Calculated properties

- Al<sub>2</sub>PtNi (Fm-3m): r2SCAN cell volume per atom 13.2 Å^3/atom
- AgLiSb (F-43m): r2SCAN, for the best-conducting or the mean polarisation lowest plasmon energy (best-conducting or mean polarization) 2.50 eV
- Rb<sub>2</sub>TeBr<sub>2</sub>Cl<sub>4</sub> (I4/m): perturbation theory for the dielectric response (r2SCAN) ε<sub>∞</sub> (polaron model input) 3.49
- ZrPbBa<sub>2</sub>O<sub>6</sub> (R32): HSE06 calculated direct band gap 2.73 eV, calculated energy gap including spin-orbit interaction 2.71 eV
- RhI2Cl (Cmc21): HSE06 calculated direct band gap 1.95 eV
- KAsF<sub>6</sub> (R3m): r2SCAN high-frequency dielectric constant ε<sub>∞</sub> 1.80
- LiSmSe2 (lithium samarium selenide) (P3m1): r2SCAN+rVV10 formation energy per atom -1.91 eV/atom
- hexagonal YO<sub>3</sub>H<sub>3</sub> (P6<sub>3</sub>/m): r2SCAN magnetization M 0.00 Bohr magnetons per atom
- Rh2IrSn (I4/mmm): r2SCAN cell volume per atom 15.2 Å^3/atom
- AgGa3As2Se2 (P-4m2): HSE06 calculated direct band gap 1.00 eV
- orthorhombic PdS<sub>2</sub>: HSE06 with spin-orbit coupling calculated band-gap energy 0.86 eV; vs experimental value: band gap 0.7 eV
- ZnSc<sub>3</sub>O (Pm-3m): r2SCAN room-temperature resistivity 23.7 μΩ·cm
- BaGeH (Cmcm): r2SCAN+rVV10 magnetization M 0.00 Bohr magnetons per atom
- PdPb<sub>2</sub>CaO<sub>6</sub> (Cmmm): r2SCAN mass per unit volume 7.83 g cm⁻³, signed distance to the hull of all other phases (positive above) -14 meV/atom, cohesive energy (E<sub>coh</sub>) 4.31 eV/atom, electronic DOS g(E<sub>F</sub>) 0.07 per eV per atom
- Ti<sub>3</sub>CSb (Cmcm), wavelength: 633, thickness: 10: PBEsol, from the optical spectrum Drude plasma frequency 2.96 eV
- SnSbSF<sub>3</sub> (P1): r2SCAN cell volume per atom 20.9 Å^3/atom
- ZrBrCl (P-3m1): vdW-DF-cx magnetization M 0.00 Bohr magnetons per atom
- TlCrSn2Se6 (P-31m): r2SCAN+rVV10 formation energy per atom -0.55 eV/atom
- GaInS<sub>3</sub> (Ama2): HSE06 calculated direct band gap 2.97 eV; vs experimental value: GaInS3 (P61): band gap 2.73 eV (imaging spectroscopic ellipsometry)
- BaSnF6 (barium hexafluorostannate) (#148): r2SCAN static ε<sub>r</sub> 8.6
- AlGaN<sub>2</sub> (P-4m2), temperature: 300: Boltzmann equation in PET-MAD (on a structure that the potential relaxed and DFT didn't) phonon MFP at 50% of cumulative κ<sub>L</sub> at 300 K from the Boltzmann transport equation with an MLIP 169.7 nm
- ThCoBi (F-43m): r2SCAN mass per unit volume 11.56 g cm⁻³, signed distance to the hull of all other phases (positive above) 61 meV/atom, cohesive energy (E<sub>coh</sub>) 4.76 eV/atom
- InNbZr<sub>2</sub> (P4/mmm): anisotropic Eliashberg theory in PBEsol T<sub>c</sub> obtained by solving the anisotropic Eliashberg equations 4.6 K
- ZrSeS<sub>2</sub> (Pm): HSE06+D3 cell volume per atom 20.5 Å^3/atom
- Ag<sub>2</sub>Sr<sub>3</sub> (R-3): r2SCAN+rVV10, from the Fermi surface mean intraband plasma frequency 2.38 eV
- YSe<sub>2</sub>S (Cmcm): vdW-DF3-opt2 formation energy per atom -1.40 eV/atom
- Ga<sub>2</sub>CaN<sub>2</sub> (P6<sub>3</sub>/mmc): HSE06 magnetization M 0.00 Bohr magnetons per atom
- CaY2Po3 (P-3m1): PBEsol formation energy per atom -1.13 eV/atom
- InF (Pbcm): r2SCAN cell volume per atom 19.9 Å^3/atom
- AgHgAlSe3 (C2221): r2SCAN+D4 closest approach in energy of the top valence band to the next lower band around the VBM 0.00 eV, minimum eigenvalue of the hole effective-mass tensor 1.36 mₑ, m<sub>h</sub>* along the heaviest direction 2.67 mₑ, energy separation between the highest and second-highest valence bands at the VBM k-point 0.12 eV
- TlAu<sub>2</sub>La (Fm-3m): PBE formation energy per atom -0.61 eV/atom
- Pb<sub>5</sub>Sb<sub>2</sub>Te<sub>5</sub> (P3m1): HSE06 calculated band-gap energy 0.83 eV